Computed values

DFT-r2SCAN gives KS<sub>3</sub>V<sub>2</sub> (space group #63) a magnetization of 0.091 T and a spin polarization P at the Fermi energy of -78 %.

DFT-r2SCAN gives FePt<sub>2</sub>Rh (space group #123) a magnetization of 1.03 T and a spin polarization P at the Fermi energy of -37 %.

r2SCAN+U+rVV10 gives Be<sub>2</sub>Cl<sub>8</sub>CsV (space group #148) a magnetization of 0.083 T.

DFT-r2SCAN predicts that CsPtF6 (space group R-3m) has a magnetization of 0.078 T and a spin polarization P at the Fermi energy of -100 %.

r2SCAN+rVV10 predicts that IrSb<sub>5</sub>Y<sub>10</sub> (space group #26) has a magnetization of 0.061 T and a spin polarization P at the Fermi energy of -2 %.

r2SCAN+U gives Cu<sub>2</sub>MgMn<sub>3</sub>O<sub>8</sub> (space group #212) a magnetization of 0.74 T. In experiments on CuMg0.5Mn1.5O4 (alloy, spinel, Fd-3m), the saturation moment per atom is 0.489 μB (4.2 K, treated at 900 C in O2, cooled very slowly).

DFT-r2SCAN gives LaMn2B2 (space group I4/mmm) a magnetization of 0.71 T and a spin polarization P at the Fermi energy of -38 %.

DFT-r2SCAN gives CrFe<sub>5</sub> (space group #65) a magnetization of 1.71 T and a spin polarization P at the Fermi energy of -5 %.

DFT-r2SCAN gives Eu<sub>6</sub>O<sub>12</sub>U (space group #148) a magnetization of 1.49 T.

r2SCAN+rVV10 predicts that AsBa<sub>6</sub>Bi<sub>2</sub>S (space group #14) has a magnetization of 0.027 T and a spin polarization P at the Fermi energy of 93 %.

DFT-r2SCAN gives CPu<sub>3</sub>Sb (space group #221) a magnetization of 1.63 T and a spin polarization P at the Fermi energy of 92 %.

DFT-r2SCAN predicts that FeMnZr<sub>2</sub> (space group #225) has a magnetization of 0.62 T and a spin polarization P at the Fermi energy of -34 %.

r2SCAN+U predicts that Cl<sub>8</sub>NaPuSn<sub>2</sub> (space group #2) has a magnetization of 0.16 T.

DFT-r2SCAN gives EuF<sub>4</sub>Sr (space group #123) a magnetization of 0.84 T.

DFT-r2SCAN gives HfVPt6 (space group P4/mmm) a magnetization of 0.15 T and a spin polarization P at the Fermi energy of 41 %.

DFT-r2SCAN predicts that Ge<sub>2</sub>MnNiY (space group #119) has a magnetization of 0.56 T and a spin polarization P at the Fermi energy of 1 %.

DFT-r2SCAN predicts that Ge<sub>4</sub>NbNi<sub>2</sub>Zr (space group #99) has a magnetization of 0.13 T and a spin polarization P at the Fermi energy of -8 %.

DFT-r2SCAN predicts that Fe<sub>13</sub>Si<sub>2</sub> (space group #2) has a magnetization of 2.19 T and a spin polarization P at the Fermi energy of -30 %.

DFT-r2SCAN predicts that EuF2 (space group Fm-3m) has a magnetization of 1.67 T.

DFT-r2SCAN gives Sr2MgTaO6 (space group Fm-3m) a magnetization of 0.091 T and a spin polarization P at the Fermi energy of -92 %.

DFT-r2SCAN gives FePt6Cu (space group P4/mmm) a magnetization of 0.46 T and a spin polarization P at the Fermi energy of 2 %. In experiments on FePt6Cu (alloy, Pm-3m), the saturation moment per atom is 0.5125 μB (5 K, SQUID magnetization at 5 T).

DFT-r2SCAN predicts that K<sub>4</sub>O<sub>12</sub>Pu<sub>3</sub>Sr (space group #229) has a magnetization of 0.22 T.

r2SCAN+U+rVV10 gives Cl<sub>9</sub>TeW (space group #2) a magnetization of 0.040 T.

DFT-r2SCAN predicts that AsAuC<sub>2</sub>V<sub>4</sub> (space group #187) has a magnetization of 0.077 T and a spin polarization P at the Fermi energy of 9 %.